How well do first-principles methods describe CaGeO3 perovskite (Pnma)?

Bulk modulus. Calculations give 202 GPa with PBE0, 142 GPa with vdW-DF2, 199 GPa with r2SCAN, 185 GPa with B3LYP, 158 GPa with BEEF-vdW, 154 GPa with PET-OMat, Reuss's bound at 300 K, on a structure that the potential relaxed and DFT didn't, 184 GPa with PBEsol, 166 GPa with PBE, 209 GPa with r2SCANh, 161 GPa with rVV10, 203 GPa with LDA, 173 GPa with PET-OMAD, Reuss's bound at 300 K, on a structure that the potential relaxed and DFT didn't, 201 GPa with HSE06 and 204 GPa with r2SCAN+rVV10. In the lab it is 194 GPa (orthorhombic perovskite, single crystal, high-pressure single-crystal X-ray diffraction) and 198 GPa (perovskite, isotropic aggregate).

Longitudinal speed of sound. Calculations give 8.29 km/s with r2SCAN. Experiment gives 8.15 km/s (perovskite).

Shear modulus. Calculations give 105 GPa with vdW-DF3-opt2, 117 GPa with HSE06, 116 GPa with r2SCAN, 97.9 GPa with BEEF-vdW, 99.1 GPa with PBE, 106 GPa with vdW-DF-cx, 118 GPa with r2SCAN+rVV10, 88.5 GPa with vdW-DF2, 103 GPa with optB88-vdW, 117 GPa with PBE0, 105 GPa with optB86b-vdW, 107 GPa with PBEsol, 104 GPa with rev-vdW-DF2 and 114 GPa with LDA. Measurements give 109 GPa (perovskite, isotropic aggregate) and 109.5 GPa (ultrasonic interferometry with synchrotron X-rays).

Density. Calculations give 5.17 g/cm³ with HSE06, 5.15 g/cm³ with r2SCAN+U, 5.13 g/cm³ with PBEsol, 5.21 g/cm³ with r2SCANh, 5.15 g/cm³ with r2SCAN, 4.95 g/cm³ with PBE, 5.274 g/cm³ with LDA and 5.19 g/cm³ with r2SCAN+rVV10. In the lab it is 5.17 g/cm³ (perovskite).